DFT results

[DFT-r2SCAN] AgCoGe (P2₁/m): volume = 14.7 Å³ per atom
[DFT-r2SCAN] TcAg2Zn (R-3m): volume = 15.6 Å³ per atom
[DFT-PBEsol] In2Ge (P21/m): volume = 25.2 Å³ per atom
[DFT-r2SCAN] Y2ZnRuO6 (P21/c): volume = 11.6 Å³ per atom
[r2SCAN+rVV10] NbSe₃ (P2₁/m), non-spin-polarized: volume = 21.8 Å³ per atom
[r2SCAN+U] ordered Cu₂Ge₀.₂₅Si₀.₇₅O₄ (C222): volume = 10.3 Å³ per atom
[r2SCAN+U] AuCo₃O₆ (P6₃/mmc): volume = 11.4 Å³ per atom
[r2SCAN+U] CrFe₂LuO₆ (P1): volume = 10.5 Å³ per atom
[r2SCAN+U] MgNiBO4 (Pnma): volume = 8.9 Å³ per atom
[DFT-r2SCAN] Be4SiN4 (P-43m): volume = 7.3 Å³ per atom
[DFT-r2SCAN] Ir₂W₅Ti₃ (P4/mmm): volume = 15.5 Å³ per atom
[r2SCAN+rVV10] ScHfC₂N₅ (P1): volume = 13.1 Å³ per atom
[DFT-r2SCAN] Sr2MnOS3 (P1): volume = 23.0 Å³ per atom
[r2SCAN+rVV10] IrPdZn₂S₅ (C2): volume = 18.1 Å³ per atom
[DFT-PBEsol] Mn₄Ti₅ (I4/mmm): volume = 13.2 Å³ per atom
[r2SCAN+rVV10] Sn₃AlSb₃ (P3m1): volume = 29.6 Å³ per atom
[r2SCAN+U] Co₄Cu₃O₇ (R3m): volume = 10.1 Å³ per atom
[DFT-HSE06] Mg₃(BO₃)(CO₃)(OH) (Cm): volume = 9.3 Å³ per atom
[r2SCAN+U] Mo₃MgO₆ (Pc): volume = 11.6 Å³ per atom
[DFT-r2SCAN] FeMnSi₂ (P2₁), non-spin-polarized: volume = 10.9 Å³ per atom
[r2SCANh] WNa₂O₄ (Fd3̄m): volume = 13.3 Å³ per atom; vs experiment: volume 13.59 Å³/atom (298 K, diffraction)
[DFT-r2SCAN] La3O4 (P-3m1): volume = 19.4 Å³ per atom
[DFT-r2SCAN] WTiN₃ (Cmcm): volume = 11.1 Å³ per atom
[r2SCAN+rVV10] HgGeMoBr6 (C2/m): volume = 29.0 Å³ per atom